## LaCuSi (space group P6<sub>3</sub>/mmc), -4.5% uniaxial strain along [11-20]
PBEsol results
atomic volume: 20.5 A^3/atom
measured: unstrained LaCuSi (P63/mmc): volume 21.41 Å³/atom (diffraction)

## ordered BeS<sub>0.2</sub>Te<sub>0.8</sub> (space group R3m)
MS1 results
electron effective mass m*: 0.38 m_0

## V<sub>3</sub>Te (space group Pm-3m)
PBEsol+DMFT results
calculated VBM–CBM gap: 0.00 eV

## ScNi<sub>2</sub>Si<sub>2</sub> (space group I4/mmm)
SevenNet-0 (machine-learned potential) results
atomic volume: 13.9 A^3/atom

## Fr2Tl2I3Br (space group Pm), -2% uniaxial strain along [001]
LC-ωPBE results
calculated direct gap E<sub>g</sub>,dir: 8.309 eV

## InGaAlN<sub>3</sub> (space group P3m1), -3% biaxial strain in the (11-20) plane, other dimensions held
SCAN+rVV10 results
E(ε) − E(0): 34.17 meV per atom
average in-plane normal stress (+ tensile, − compressive): -15.08 GPa

## Sc<sub>2</sub>GaP (space group Cmcm), +1% biaxial strain in the (001) plane, other dimensions held
MACE-MPA-0 (machine-learned potential) results
E(ε) − E(0): 2.356 meV per atom
average in-plane normal stress (+ tensile, − compressive): 1.878 GPa

## RbCoF<sub>6</sub> (space group R-3m)
PET-OMat-S (machine-learned potential) results
lowest optical-branch frequency at the BZ center (negative for an imaginary mode): -417.5 1/cm

## In2Ga2AlSb5 (space group I-4m2)
r2SCAN results
stiffness matrix element C13: 36.37 GPa
stiffness matrix element C33: 76.67 GPa
stiffness matrix element C44: 35.61 GPa
VRH Poisson's ratio: 0.260
empirically predicted hardness H<sub>V</sub>: 4.257 GPa
longitudinal sound speed in the polycrystalline material: 4.049 km s⁻¹

## ordered Ba<sub>0.8</sub>Ca<sub>0.2</sub>S (space group I4/mmm)
r2SCAN results
density: 3.965 g/cc
avg. NN distance r<sub>NN</sub>: 3.047 angstrom
cell length a: 4.473 angstrom
unit cell dimension c: 31.38 angstrom
mean distance between the sulfur site and the 6 closest atoms: 3.155 angstrom

## Sr<sub>2</sub>In<sub>3</sub>Sn (space group Cm)
PBEsol results
E<sub>form</sub>: -0.51 eV/atom

## CaAu<sub>4</sub>ZnIn (space group I-4m2)
LDA results
density of states within about 0.2 eV of the Fermi energy: 0.361 states/eV per atom

## Y<sub>2</sub>PtAg (space group P4/mmm)
TM results
density of states within about 0.2 eV of the Fermi energy: 0.684 states/eV per atom
average Fermi velocity: 5.629 10⁵ m/s

## Ag<sub>2</sub>AlGaS<sub>4</sub> (space group I-4)
r²SCAN+D4 results
electron effective mass m*: 0.22 m_0

## InCdBiCl<sub>6</sub> (space group P312)
HSE06 results
remark: doubtful
electron effective mass m*: 1.01 m_0

## CdZnSn<sub>2</sub>As<sub>4</sub> (space group I-4), at 1.5 GPa
PBEsol results
remark: without LO-TO splitting
highest phonon wavenumber at q = 0 (without LO–TO splitting): 237 1/cm